DFT results

CsCl-type rhodium aluminide, -2% biaxial strain parallel to (111) by PET-OMat-S (machine-learned potential) (remark: without LO-TO splitting) => highest phonon wavenumber at q = 0 (without LO–TO splitting) 305 1/cm
MoPd6Al (P4/mmm) by EAM (force field) (remark: without LO-TO splitting) => highest phonon wavenumber at q = 0 (without LO–TO splitting) 261 1/cm
LiPd₂Si (Fm3̄m) by r²SCAN (remark: without LO-TO splitting) => highest phonon wavenumber at q = 0 (without LO–TO splitting) 429 1/cm
InBi (P4/nmm) by rev-vdW-DF2 (remark: without LO-TO splitting) => highest phonon wavenumber at q = 0 (without LO–TO splitting) 113 1/cm
Na₂Ga₂Se₃Te (C2), in the Ag₂Ga₂Se₃Te lattice by r²SCAN (remark: without LO-TO splitting) => highest phonon wavenumber at q = 0 (without LO–TO splitting) 261 1/cm
CaCuO2 (P4/mmm), +1% biaxial strain in the (100) plane by PET-OMAD-S (machine-learned potential) (remark: without LO-TO splitting) => highest phonon wavenumber at q = 0 (without LO–TO splitting) 606 1/cm; vs experiment: CaCuO2 (infinite-layer, P4/mmm): highest zone-centre phonon 573 cm⁻¹ (film, 300 K, infrared reflectivity)
ScCuSe₂ (R3̄m) by LDA (remark: without LO-TO splitting) => highest phonon wavenumber at q = 0 (without LO–TO splitting) 346 1/cm
TaPtGe (P2₁/m) by PET-OMat-S (machine-learned potential) (remark: without LO-TO splitting) => highest phonon wavenumber at q = 0 (without LO–TO splitting) 230 1/cm
K₂Na₂STe (P4mm) by PET-OMat-S (machine-learned potential) (remark: without LO-TO splitting) => highest phonon wavenumber at q = 0 (without LO–TO splitting) 204 1/cm
Zr5Mo (C2/m), +2.4% biaxial strain in the (001) plane by PBEsol (remark: without LO-TO splitting) => highest phonon wavenumber at q = 0 (without LO–TO splitting) 189 1/cm
HfNH (F4̄3m) by PBEsol (remark: without LO-TO splitting) => highest phonon wavenumber at q = 0 (without LO–TO splitting) 1184 1/cm
3R-molybdenum diselenide, +0.75% uniaxial strain parallel to [112̄0] by PET-OMAD-S+D3(BJ) (machine-learned potential) (remark: without LO-TO splitting) => highest phonon wavenumber at q = 0 (without LO–TO splitting) 353 1/cm; vs experiment: MoSe2 (bilayer, P63/mmc): highest zone-centre phonon 354 cm⁻¹ (few layers, 2 layers, 4 K, near-resonant Raman)
Ca2PdO4 (Cmmm) by r²SCAN (remark: without LO-TO splitting) => highest phonon wavenumber at q = 0 (without LO–TO splitting) 534 1/cm
BaYZn (P4/mmm) by PBEsol (remark: without LO-TO splitting) => highest phonon wavenumber at q = 0 (without LO–TO splitting) 133 1/cm
Ti₃Ir₂Pt (P4/mmm), -2.4% biaxial strain parallel to (001) by r²SCAN (remark: without LO-TO splitting) => highest phonon wavenumber at q = 0 (without LO–TO splitting) 303 1/cm
Mg2Be4S3Se3 (P3m1) by HSE06 (remark: without LO-TO splitting) => highest phonon wavenumber at q = 0 (without LO–TO splitting) 638 1/cm
PtCd₅ (P6̄2m) by PET-OMat-S (machine-learned potential) (remark: without LO-TO splitting) => highest phonon wavenumber at q = 0 (without LO–TO splitting) 146 1/cm
MgAgNiAl (F4̄3m) by PBEsol (remark: without LO-TO splitting) => highest phonon wavenumber at q = 0 (without LO–TO splitting) 296 1/cm
yttrium niobate (Cmmm) by SevenNet-l3i5+D3(BJ) (machine-learned potential) (remark: without LO-TO splitting) => highest phonon wavenumber at q = 0 (without LO–TO splitting) 776 1/cm; vs experiment: YNbO4 (M fergusonite (monoclinic), C2/c): highest zone-centre phonon 832 cm⁻¹ (Raman-active modes only, Raman spectroscopy)
LiGa₃As₂Te₂ (P4̄m2) by HSE06 (remark: without LO-TO splitting) => highest phonon wavenumber at q = 0 (without LO–TO splitting) 367 1/cm
Pd5IrAg2 (P2/m) by HSE06 (remark: without LO-TO splitting) => highest phonon wavenumber at q = 0 (without LO–TO splitting) 223 1/cm
AgTaTe₃ (Cmcm) by PBEsol (remark: without LO-TO splitting) => highest phonon wavenumber at q = 0 (without LO–TO splitting) 206 1/cm
BaLaIr₂Ge₆ (Amm2) by MACE-MPA-0 (machine-learned potential) (remark: without LO-TO splitting) => highest phonon wavenumber at q = 0 (without LO–TO splitting) 242 1/cm
Ag₅Sn (R32), +2.4% biaxial strain parallel to (101̄0) by PBEsol (remark: without LO-TO splitting) => highest phonon wavenumber at q = 0 (without LO–TO splitting) 149 1/cm